Simulation summary

formula  space group  expt.  functional  volume per atom [Å^3/atom]
YbNiGa4  #63  -  r2SCAN  17
Ca4Pt3Cu  #25  -  r2SCAN  23
hexagonal yttrium disilicide  -  volume = 17.53 Å³/atom (diffraction)  r2SCAN  19
PrPmV2O8  #119  -  r2SCAN  15
MnRhTiS4  #8  -  r2SCAN  17
Zr3Ru2Ga4  #12  -  r2SCAN  17
C8H6O5Pb  #14  -  r2SCAN+rVV10  10
Sc4Pd2Pt3  #12  -  r2SCAN  17